First-principles data

Compound	Symmetry	Case	Functional	Remark	Result	observed
strontium lanthanum rhodium arsenide (SrLaRh5As2)	P4/mmm, No. 123	cerium atom occupying a lanthanum lattice site, on 1 of 4 sublattice sites	r²SCAN	-	density of states within about 0.4 eV of the Fermi energy 0.464 states/eV per atom	-
intermetallic SrCaSn	F-43m, No. 216	-	SCAN	-	electron band mass 0.47 mₑ	-
In5GaPSb5	Cm	neutral Sb vacancy (site 2 of 5), 36-atom cell	r2SCAN+D3(BJ)	-	calculated widest DOS gap near the Fermi level EF 0.312 eV; calculated highest occupied to lowest unoccupied eigenvalue gap 0.000 eV	-
vanadium oxide (VO2)	I4/m, No. 87	(100) slab, slab thickness = 10.0 Å	r²SCAN	-	net magnetization 0.33 μ_B/atom	-
Ga2Te5	I4/m	-	PBEsol+D3	-	calculated widest DOS gap near the Fermi level EF 0.677 eV; calculated highest occupied to lowest unoccupied eigenvalue gap 0.677 eV	Ga2Te5 (I4/m): smallest direct gap = 1.36 eV (film, optical absorption corrected for scattering)
CuBiHfS4	Imma	Ta substituting for Hf, 1 in 4	r²SCAN	doubtful	net magnetic moment of the simulation cell (spin only) 0.111 μB; maximum site-projected spin moment 0.067 μB	-
hafnium zirconium nitride (Hf2Zr2N3)	C2/m, No. 12	(110) slab, slab thickness = 9.2 Å	rev-vdW-DF2	doubtful: it includes the strain energy of another functional's geometry	E_surf 2.62 J/m²	-
intermetallic Sr3Rh2Zn	R-3c, No. 167	calcium atom occupying a strontium lattice site, on 1 of 12 sublattice sites	r2SCAN+SOC	-	density of states within about 0.4 eV of the Fermi energy 0.435 states/eV per atom	-
Nb2CuCS2	P3m1, No. 156	neutral antisite copper on the niobium sublattice (3-fold site), 24-atom host supercell, chemical potentials taken from the elemental phases	HSE06	doubtful: it includes the strain energy of another functional's geometry	formation energy 3.96 eV	-
vanadium tin tantalum selenide (VSn2TaSe8)	P2/m, No. 10	-	vdW-DF-cx	-	calculated bandgap 0.00 eV	-
Sc5SeS5(010) slab	P-1, No. 2	slab thickness = 10.9 Å	HSE06	-	density of states within about 0.2 eV of the Fermi energy 0.181 states/eV per atom	-
lithium manganese antimonide (LiMnSb)	P4/nmm, No. 129	neutral antisite lithium on the manganese sublattice, 24-atom simulation cell	r²SCAN	doubtful: the moment doesn't fit the electron count, so bands are partly filled on this k-mesh	net magnetic moment of the simulation cell (spin only) 4.439 μB; maximum site-projected spin moment 4.343 μB	-
intermetallic YScAu2Ga2	-	(11-20) film, with a thickness of about 9 Å	HISS+SOC	-	work function φ 4.39 eV	-
MgCo2AsP	Fmm2, No. 42	-	r²SCAN	-	bulk elastic modulus 142 GPa	-
calcium gallium oxide (CaGa4O7)	C2/c, No. 15	carbon atom occupying an oxygen lattice site (site 1 of 4), on 1 of 14 sublattice sites	HSE06	-	ΔE_sub 7.69 eV	-
NbTeBr3	P2/c, No. 13	-	optB86b-vdW	-	calculated widest DOS gap near the Fermi level EF 0.575 eV; calculated highest occupied to lowest unoccupied eigenvalue gap 0.575 eV	-
intermetallic V2FePt6	P-62m, No. 189	-	PBEsol	not the ground state; without LO-TO splitting	top zone-centre optical mode 267 cm-1	-
Ti2Cr2CN3	R-3m	(11-20) surface, 7.4 Å film	TASK	-	density of states within about 0.2 eV of the Fermi energy 0.428 states/eV per atom; spin polarization near the Fermi level 43.62 %; maximum site-projected spin moment 2.717 μB	-
full-Heusler MnCo2Si	-	rhodium atom occupying a manganese lattice site, on 1 of 8 sublattice sites	LDA	-	density of states within about 0.4 eV of the Fermi energy 0.587 states/eV per atom; spin polarization near the Fermi level 6.76 %; net magnetic moment of the simulation cell (spin only) 37.86 μB; maximum site-projected spin moment 2.843 μB	-
lanthanum hafnium arsenide (La4HfAs5)	I4, No. 79	phosphorus atom occupying an arsenic lattice site (next to 2 Hf and 4 La), on 1 of 15 sublattice sites	HSE06	-	density of states within about 0.4 eV of the Fermi energy 0.206 states/eV per atom	-
rutile MoO2(101) slab	P4_2/mnm, No. 136	slab thickness = 5.2 Å	r²SCAN	-	density of states within about 0.2 eV of the Fermi energy 0.285 states/eV per atom	-
intermetallic Fe3Pt2Ni(110) slab	P4/mmm, No. 123	slab thickness = 11.2 Å	HSE06	doubtful: it includes the strain energy of another functional's geometry	E_surf 1.94 J/m²	-
Ga2Al3As4Sb(010) slab	Imm2, No. 44	slab thickness = 8.2 Å	HSE06	-	ionisation energy 5.29 eV	-
intermetallic Co3Al4(11-20) slab	R3m, No. 160	slab thickness = 5.4 Å	PBEsol	-	E_surf 1.70 J/m²	-
tantalum molybdenum oxide (TaMoO4)	I4_1md, No. 109	-	mBEEF	doubtful: it includes the strain energy of another functional's geometry	formation energy -2.42 eV atom⁻¹	-
HgC4N2H4Br2(100) slab	C2/m, No. 12	slab thickness = 6.0 Å	HSE12s	-	calculated min. direct gap 3.272 eV	-
molybdenum carbide (Mo2C)	Pnnm, No. 58	-	BEEF-vdW	doubtful: it includes the strain energy of another functional's geometry	formation energy -0.16 eV atom⁻¹	Mo2C (phase not stated): formation enthalpy = -11 kcal/mol (298 K, combustion calorimetry)
Sc2S2Te	Immm	(010) surface, 10.1 Å film	HISS	-	ionisation energy 6.26 eV	-
In6GaP4As3	P1	Ge substituting for P (site 1 of 4), 1 in 8	HSE06	-	calculated widest DOS gap near the Fermi level EF 0.424 eV; calculated highest occupied to lowest unoccupied eigenvalue gap 0.000 eV	-
NbMo3S4Se4	Pmm2, No. 25	tellurium atom occupying a selenium lattice site (next to 3 Mo), on 1 of 8 sublattice sites	MACE-MPA-0 (machine-learned potential)	doubtful: it includes the strain energy of another functional's geometry	ΔE_sub 0.68 eV	-
ZrTaV2Ge2	P4mm	neutral Ta-on-V antisite, 24-atom cell, from the pure elements	r²SCAN	-	formation energy 0.38 eV	-
Al2PAs(100) slab	Pca2_1, No. 29	slab thickness = 10.2 Å	sX-LDA	-	ionisation energy 6.01 eV	-